Compound, Symmetry, Case, Method, Remark, Maximum zone-center phonon frequency (no LO-TO splitting) [1/cm], measured
SbSeCl, No. 12, -, PET-MAD-S 1.6+D3(BJ) (machine-learned potential), without LO-TO splitting, 224, -
ilmenite-type MgGeO3, R-3, "+3% biaxial strain in the (10-10) plane, other dimensions held", hybrid DFT (HSE06), without LO-TO splitting, 685, "unstrained MgGeO3 (R-3): highest zone-centre phonon = 719 cm⁻¹ (powder, 293 K, Raman spectroscopy)"
Al2Hf3B4, No. 155, +1.6% axial strain in the [1-100] direction, PET-OMAD-S (machine-learned potential), without LO-TO splitting, 725, -
1T-PtS2, -, under biaxial strain of -3% in the (10-10) plane, r2SCAN+D3(BJ), without LO-TO splitting, 353, "PtS2 (P-3m1): highest zone-centre phonon = 343 cm⁻¹ (film, Raman)"
CdPbBr2I2, No. 12, applied [010]–[001] shear of +3.38%, DFT-LDA, without LO-TO splitting, 142, -
Ni2PtRhGe2, No. 99, -, PET-OMat-S (machine-learned potential), without LO-TO splitting, 285, -
Ga2Zr, No. 63, -, hybrid DFT (HSE06), without LO-TO splitting, 254, -
GaAl3AsBi3, No. 156, -, DFT-LDA, without LO-TO splitting, 345, -
ZnCuYLa, No. 216, lattice parameters set to LaYAgZn values, AM05, without LO-TO splitting, 136, -
ordered FrBa0.5Sr0.5F3, No. 225, "+2% (111) biaxial strain, out-of-plane dimension fixed", DFT (PBEsol), without LO-TO splitting, 400, -
ordered Sn0.4Si0.1Ge0.5, No. 160, under 2 GPa, PET-OMAD-S (machine-learned potential), without LO-TO splitting, 372, -
GaAuBa4, No. 123, -, hybrid DFT (HSE06), without LO-TO splitting, 105, -
NiNb2, No. 140, under biaxial strain of +2.4% in the (100) plane, DFT (r2SCAN), without LO-TO splitting, 281, -
SnHgCu2S2Se2, No. 42, -, DFT (PBEsol), without LO-TO splitting, 304, -
Sc3P2Se, No. 71, lattice parameters set to Sc3As2Se values, MACE-MPA-0 (machine-learned potential), without LO-TO splitting, 285, -
InMgRbBr6, No. 149, -, DFT (PBEsol), without LO-TO splitting, 255, -
Lu2BaO4, No. 227, -, hybrid DFT (HSE06), without LO-TO splitting, 592, -
InTi2N, No. 166, lattice parameters set to Hf2InN values, hybrid DFT (HSE06), without LO-TO splitting, 517, -
LuIn2Al, P4/mmm, -, PET-OMAD-S (machine-learned potential), without LO-TO splitting, 208, -
InCuNiHf, No. 216, -, HISS+SOC, without LO-TO splitting, 184, -
Zn2TaTi, No. 123, -, hybrid DFT (HSE06), without LO-TO splitting, 255, -
NbTa2GeSi5, No. 5, -, DFT (PBEsol), without LO-TO splitting, 402, -
Ni2CuW, No. 119, lattice parameters set to WPtNi2 values, DFT (PBEsol), without LO-TO splitting, 215, -
LuO2, P-1, on the lattice of LaO2, DFT (PBEsol), "doubtful: a control may not isolate what it is meant to, or may not be quite as described; without LO-TO splitting", 1088, -